Calculated properties

When W3Mn [Fm-3m] is calculated with hybrid DFT (HSE06), the bulk modulus is 237 GPa.
We ran SOGGA on Zn<sub>2</sub>Co<sub>3</sub>V [P4/mmm] and found that its bulk modulus is 210 GPa.
We ran PET-OMat-S (machine-learned potential) on Ac<sub>4</sub>SeS<sub>3</sub>Br<sub>4</sub> [I-42m] and found that its bulk modulus is 44 GPa.
When Ga<sub>2</sub>Ti<sub>6</sub>O [P-3m1] is calculated with MACE-MPA-0 (machine-learned potential) (remark: doubtful: the cell is unstable against strain in DFT), the bulk modulus is 146 GPa.
We ran DFT (PBEsol) on SnPtS4 [P2/m] and found that its bulk modulus is 93 GPa.
We ran PET-OMat-S (machine-learned potential) on AuSrSi [P-6m2] and found that its bulk modulus is 58 GPa.
We ran PET-OMAD-S (machine-learned potential) on SrNa<sub>2</sub>Br<sub>4</sub> [C2/m] and found that its bulk modulus is 14 GPa.
When Zn<sub>2</sub>Pt<sub>3</sub>V [P4/mmm] is calculated with hybrid DFT (HSE06), the bulk modulus is 209 GPa.
We ran MACE-MPA-0 (machine-learned potential) on NiZr<sub>3</sub> [P4/mmm] and found that its bulk modulus is 108 GPa.
When Al<sub>5</sub>Ag<sub>3</sub> [Cmm2] is calculated with EAM (force field), the bulk modulus is 103 GPa.
When CrN [P-6m2] is calculated with DFT (PBEsol), the bulk modulus is 392 GPa. When CrN (Pnma) is measured, the bulk modulus is 243 GPa (zero-pressure modulus from compression).
We ran EAM (force field) on TiCu2 [Fd-3m] and found that its bulk modulus is 127 GPa.
We ran DFT (r2SCAN) on TlK<sub>3</sub>Br<sub>4</sub> [Pm-3m] and found that its bulk modulus is 17 GPa.
When CsK2Br3 [Immm] is calculated with DFT (PBEsol), the bulk modulus is 14 GPa.
We ran PET-MAD-S 1.6 (machine-learned potential) on NbIrSi [F-43m] and found that its bulk modulus is 191 GPa.
When Ti<sub>3</sub>ZrN<sub>2</sub>S<sub>2</sub> [P3m1] is calculated with SevenNet-0 (machine-learned potential), the bulk modulus is 178 GPa.
We ran hybrid DFT (HSE06) on CuTaHf [P4/nmm] and found that its bulk modulus is 144 GPa.
When Bi4SSe3Te2 [R3m] is calculated with MACE-MPA-0+D3(BJ) (machine-learned potential), the bulk modulus is 36 GPa.
When TaRu3Al2 [Cmmm] is calculated with PET-OMat-S (machine-learned potential), the bulk modulus is 219 GPa.
When Sn<sub>3</sub>Sr<sub>2</sub>O<sub>8</sub> [C2/m] is calculated with rigid-ion Morse (force field), the bulk modulus is 97 GPa.
When Ba<sub>4</sub>TeSeH<sub>4</sub> [Cmmm] is calculated with DFT (PBEsol), the bulk modulus is 35 GPa.
When Pd<sub>2</sub>AuMg [P4/mmm] is calculated with PET-OMat-S (machine-learned potential), the bulk modulus is 121 GPa.
We ran HSE12 on Ba<sub>2</sub>HFCl<sub>2</sub> [P-4m2] and found that its bulk modulus is 40 GPa.
We ran DFT (PBEsol) on CuIrHfSc [F-43m] and found that its bulk modulus is 160 GPa.